## Tc₂FeP₄ (technetium iron phosphide) (space group C2/m, No. 12)
DFT (r2SCAN) results
net magnetization: 0.00 μ_B/atom

## L12 TiCo3 (space group Pm-3m), wavelength: 633, thickness: 10
r2SCAN, from the optical spectrum results
Drude plasma energy ħω_p: 4.65 eV

## Li2ZnO2 (space group P42/nmc)
r2SCAN+D4 results
formation energy: -1.85 eV per atom

## Cs₃Au₃P₂ (cesium gold phosphide) (space group R-3m, No. 166)
r2SCAN+rVV10 results
formation energy: -0.60 eV per atom

## Zn2H4C(CO3)2 (space group Cm)
DFT (r2SCAN) results
mass density: 3.00 g/cm^3
E_hull (compound itself excluded from the hull): 116 meV atom⁻¹
cohesive energy per atom: 4.53 eV per atom

## CsGeI3 (space group R3m)
GLLB-SC results
theoretical energy gap at the GLLB-SC level: 1.21 eV
lab value: band gap 1.6 eV

## Li5Pt6P6 (space group Im-3m)
DFT (PBEsol) results
net magnetization: 0.00 μ_B/atom

## TiWSb₂O₈ (space group P1, No. 1)
r2SCAN+rVV10 results
formation energy: -2.24 eV per atom

## Rb₂HfBr₆ (rubidium hafnium bromide) (space group P-3m1, No. 164)
r2SCAN+rVV10 results
largest principal effective mass of holes: 2.23 m₀
energy separation to the next band at the valence band maximum: 0.25 eV
minimum CB to CB+1 separation ΔE_min around the CBM: 0.00 eV
minimum splitting between the top two valence bands near the VBM: 0.00 eV
larger of the average electron and hole effective masses: 2.40 m₀
electron–hole mass asymmetry (larger mean mass divided by smaller): 1.19

## K2MgF4 (space group I4/mmm)
DFT (r2SCAN) results
mass density: 2.86 g/cm^3
E_hull (compound itself excluded from the hull): -2 meV atom⁻¹
lab value: density 2.88 g/cm³ (pycnometry)

## K12Ti2SiS12 (space group P-421c)
DFT (LDA) results
mean atomic volume: 27.0 A^3/atom

## CsBeBr₃ (cesium beryllium bromide) (space group R3m, No. 160)
DFT (r2SCAN) results
mass density: 3.58 g/cm^3
E_hull (compound itself excluded from the hull): 26 meV atom⁻¹
cohesive energy per atom: 3.24 eV per atom

## InTeCl (space group C2/m, No. 12)
r2SCAN+rVV10 results
remark: without LO-TO splitting
maximum zone-center phonon frequency (no LO-TO splitting): 297 cm^-1

## PtBeAl (space group F-43m)
a learned potential, which relaxed it where DFT didn't results
volume of the structure optimised with an ML potential alone: 14.97 A^3/atom
formation energy (MLIP relaxation, no DFT): -0.521 eV per atom
energy above hull (E_hull) from relaxation with only a machine learning interatomic potential: 295 meV atom⁻¹

## PbHf₂N₃ (lead hafnium nitride) (space group R-3m, No. 166)
r2SCAN+rVV10 results
net magnetization: 0.00 μ_B/atom

## BaNbO₂N (space group Pmc2₁, No. 26)
hybrid DFT (HSE06) results
theoretical min. direct gap: 2.59 eV